Computed values

compound, symmetry, system, theory, remark, result, experiment
Rb2AuCl (rubidium gold chloride), #63, +1.2% uniaxial strain along [010], r²SCAN, -, strain energy per atom 0.387 meV per atom; applied uniaxial stress (σ > 0 for tension) 0.279 GPa, -
intermetallic CoAl4, #139, -, GGA-PBEsol, -, mean atomic volume 14.3 Å³/atom, -
intermetallic AlSc4Zr, #123, -, HSE, doubtful: it includes the strain energy of another functional's geometry, E_f -0.15 eV atom⁻¹, -
F5 N2 P1, #1, -, optB86b-vdW, doubtful: it includes the strain energy of another functional's geometry, E_f -1.97 eV atom⁻¹, -
intermetallic VRu2, #71, -1.6% biaxial strain in the (100) plane, OFR2, -, computed band gap Eg 0.00 eV, -
As1 In4 P3, #221, -, LDA, -, density of states within about 0.2 eV of the Fermi energy 0.592 states/eV per atom, -
intermetallic Nb4CuGa, #97, -, MACE-MPA-0 (machine-learned potential), -, G_VRH 51.40 GPa; Young's modulus E in the Hill approximation 139.2 GPa; elastic stiffness coefficient c11 228.4 GPa; elastic stiffness coefficient c12 156.3 GPa; elastic stiffness coefficient c13 122.1 GPa; elastic stiffness coefficient c33 194.0 GPa, -
LiCu2SbS4, I-4, -, PET-OMat-S (machine-learned potential), -, E_f -0.43 eV atom⁻¹, -
SrPbCdO2Br2, Cm, -, SevenNet-l3i5 (machine-learned potential), -, mean atomic volume 24.3 Å³/atom, -
As2 Ba1 Ge1 O8, #12, -, r²SCAN+D3(BJ), -, softest optical mode frequency at q = 0 (negative if unstable) 71.02 1/cm; ε∞ (isotropic average) 3.133; isotropically averaged refractive index n(λ → ∞) 1.770, -
SrSnO2 (strontium tin oxide), #59, -, GGA-PBEsol, doubtful, effective mass of electrons 0.70 m0, -
Al1 As1 S1 Si1, #156, -, HSE06+D3, -, mean atomic volume 22.8 Å³/atom, -
ZrHfAlC (zirconium hafnium aluminum carbide), #164, -, r²SCAN, -, ρph(300 K) in the ab plane 14.02 μΩ-cm; c-axis resistivity due to electron-phonon scattering at 300 K 61.11 μΩ-cm; conduction-electron mean free path at 300 K 9.871 nm, -
intermetallic Ti2WNi, #123, -, r²SCAN+rVV10, -, mean atomic volume 14.6 Å³/atom, -
intermetallic TaTiNbAu, #99, -, SOGGA11, -, E_f -0.21 eV atom⁻¹, -
zinc hexafluorotitanate, #12, -, HSE, doubtful: it includes the strain energy of another functional's geometry, E_f -3.21 eV atom⁻¹, -
Bi3 Ga3 In2 P2, #160, -, HSE, -, density of states within about 0.2 eV of the Fermi energy 0.072 states/eV per atom, -
Re1 S3 Te1 W1, #156, -, BEEF-vdW, -, computed band gap Eg 0.00 eV, -
intermetallic YAu5, #216, -, r²SCAN+SOC, -, density of states within about 0.2 eV of the Fermi energy 0.498 states/eV per atom, -
rock-salt InN, Fm-3m, -, optPBE-vdW, -, mean atomic volume 13.2 Å³/atom, InN (P63mc): volume = 15.39 Å³/atom (diffraction)
Au2 Hg2 S5 Sc2 Te1, #1, -, HSE, -, softest optical mode frequency at q = 0 (negative if unstable) 20.41 1/cm, -
intermetallic TiCoPtGa, #119, at 2 GPa, LDA, -, density of states within about 0.2 eV of the Fermi energy 0.439 states/eV per atom; mean Fermi velocity ⟨vF⟩ 2.229 10⁵ m/s, -
Sn2S3Te, P-3m1, +1% biaxial strain in the (0001) plane, SevenNet-0+D3(BJ) (machine-learned potential), -, softest optical mode frequency at q = 0 (negative if unstable) 47.89 1/cm, -
BaSnWO6 (barium tin tungsten oxide), #149, -, MS1, -, mean atomic volume 16.0 Å³/atom, -
CaY4, I4/m, -, r²SCAN, doubtful, ρph(300 K) in the ab plane 144.4 μΩ-cm; c-axis resistivity due to electron-phonon scattering at 300 K 93.66 μΩ-cm; electron-phonon coupling parameter 0.831; conduction-electron mean free path at 300 K 1.325 nm, -
intermetallic LaPd2In, #166, -, r²SCAN, -, softest optical mode frequency at q = 0 (negative if unstable) 71.64 1/cm, -
As3 Au6 Se1 Te2, #8, -, GGA-PBEsol, -, average nearest-neighbour interatomic distance 2.581 Å; lattice constant c 6.589 Å; average distance from the As site to its first coordination shell 2.758 Å, -
CsAg3Se2, P-3m1, -, GGA-PBEsol, -, elastic stiffness coefficient c13 9.30 GPa; elastic stiffness coefficient c33 9.66 GPa; elastic stiffness coefficient c44 10.73 GPa; Poisson's ratio (Voigt–Reuss–Hill average) 0.248; longitudinal sound speed in the polycrystalline material 2.067 km/s; polycrystalline transverse sound velocity 1.197 km/s, -
intermetallic Pd2Ga3, #164, -, r²SCAN, -, mean atomic volume 16.2 Å³/atom, -
intermetallic LaAuGa3, #107, -, mBEEF, -, E_f -0.81 eV atom⁻¹, -
K2Li4BiSb (potassium lithium bismuth antimonide), #25, -, r²SCAN, -, effective mass of electrons 0.22 m0, -
V3In, Cmmm, -, HSE, -, mean atomic volume 15.2 Å³/atom, -